Calculated properties

At the rev-vdW-DF2 level, AlBe (space group P-6m2, No. 187) (at a pressure of 4 GPa) shows a volume of 12.3 Å³/atom.

At the GGA-PBEsol level, CuSnSb2 (space group R3m) shows a volume of 29.4 Å³/atom.

According to GGA-PBEsol, ZnO (space group P6₃mc, No. 186) has a volume of 11.9 Å³/atom.

According to revPBE, FeLaSi (space group P4/nmm, No. 129) (uniaxially strained by +1% along [110]) has a volume of 20.7 Å³/atom.

At the SevenNet-0 (machine-learned potential) level, NbTaY₂O₈ (space group P2, No. 3) (uniaxially strained by -3% along [010]) shows a volume of 12.5 Å³/atom.

According to optB88-vdW, GaInY₂Se₆ (space group P-3m1, No. 164) has a volume of 29.9 Å³/atom.

According to rigid-ion Morse (force field), Zn₅MgO₆ (space group P3m1, No. 156) (+1.6% (10-10) biaxial strain) has a volume of 11.8 Å³/atom.

At the MACE-MPA-0 (machine-learned potential) level, Sn₂CdMgO₄ (space group Pm, No. 6) shows a volume of 17.0 Å³/atom.

According to SevenNet-l3i5+D3(BJ) (machine-learned potential), Hg₂Cu₁₀Sb₄S₁₃ (space group I-42m, No. 121) (+1% (001) biaxial strain) has a volume of 19.3 Å³/atom.

According to rigid-ion Morse (force field), TiMg₂SiO₆ (space group R3, No. 146) (uniaxially strained by +2.4% along [11-20]) has a volume of 9.7 Å³/atom.

According to GGA-PBE, Co₂FeTe₄ (space group C2/m, No. 12) (at a pressure of 5 GPa) has a volume of 18.7 Å³/atom.

At the SCAN level, Al₂CuNi (space group P3m1, No. 156) shows a volume of 13.1 Å³/atom.

At the PBE+D3(BJ) level, CdSnO2 (space group P4/nmm) (at 1.5 GPa) shows a volume of 15.6 Å³/atom.

According to GGA-PBEsol, Sn₂CuPd₃ (space group Immm, No. 71) (remark: doubtful: it relaxed to a cell whose proportions differ from the given one's by over 8%) has a volume of 16.7 Å³/atom.

At the GGA-PBE level, LuScO₃ (space group C2/m, No. 12) shows a volume of 12.4 Å³/atom.

According to GGA-PBE, PbSnSbBi (space group R3m, No. 160) (at a pressure of 1.5 GPa) has a volume of 31.4 Å³/atom.

According to GGA-PBE, GaHgSe₂ (space group I-42m, No. 121) has a volume of 25.9 Å³/atom.

At the GGA-PBEsol level, ZrTiSe4 (space group I-4m2) shows a volume of 23.5 Å³/atom. Experimentally, ZrTiSe4 (P2/m) has a volume of 23.13 Å³/atom (diffraction).

At the GGA-PBE level, Cd₂AsI (space group R-3m, No. 166) shows a volume of 28.0 Å³/atom.

At the GGA-PBEsol level, AlGaInAs₃ (space group P6₃mc, No. 186) shows a volume of 24.5 Å³/atom.

At the GGA-PBE level, ZnMgTe₂ (space group P3m1, No. 156) shows a volume of 32.0 Å³/atom.

At the GGA-PBE level, hawleyite (CdS) shows a volume of 26.1 Å³/atom. When it is measured, the volume is 24.81 Å³/atom (diffraction).

At the GGA-PBE level, Lu2Ni2In (space group P4/mbm) shows a volume of 18.9 Å³/atom.

According to MACE-MPA-0 (machine-learned potential), Sn₂CdMnO₆ (space group R3, No. 146) has a volume of 13.0 Å³/atom.